First-principles data

Zr4NiPt (space group I422) was studied in r2SCAN, where its volume equals 19 Å³/atom.

Ni3Mg2O8 (space group R-3m) (no spin) was studied in r2SCAN+U, where its volume equals 10 Å³/atom.

K4W2O6S2·3H2O (space group C2/c) was studied in r2SCAN+rVV10, where its volume equals 16 Å³/atom.

Within PBE, TiMgBaS4 (space group I-4) is found to have a volume of 28 Å³/atom.

Within HSE06, hollandite TiO2 (space group I4/m) is found to have a volume of 13 Å³/atom. Experimentally, TiO2 (P42/mnm) has a volume of 10.38 Å³/atom (diffraction).

CsSiF5 (space group Imm2) was studied in HSE06, where its volume equals 26 Å³/atom.

Within r2SCAN+U+rVV10, Mn4O3(AsO4)2 (space group P-1) is found to have a volume of 11 Å³/atom.

NiMnO5As (space group C2/c) was studied in r2SCAN, where its volume equals 11 Å³/atom.